Computed values

formula	space group	case	method	V/N [Å^3/atom]	measured
YCu3Cr4O12	Im-3	-	r2SCAN+U	9.6	-
AuSbTe	P3m1	-	r2SCAN+rVV10	25.2	-
MgSnO3	C2/m	-	r2SCANh	12.1	-
YCdSbTe	P3m1	-	DFT-HSE06	32.4	-
P2SeS2	I212121	no spin	DFT-r2SCAN	39.8	-
FeCl3	Pnma	-	r2SCAN+rVV10	23.5	FeCl3 (R-3): volume = 23.04 Å³/atom (diffraction)
BaHfCl6	F-43m	-	r2SCAN+rVV10	29.0	-
AgPd3O4	Pm-3n	-	DFT-PBEsol	11.6	-
K6BeSi8	Pa-3	-	DFT-r2SCAN	32.2	-
EuH2B2O3	P63cm	-	DFT-r2SCAN	9.0	-
InSiI5	P2/c	-	r2SCAN+rVV10	49.0	-
Cs2RbHgF5	P4mm	-	DFT-r2SCAN	23.2	-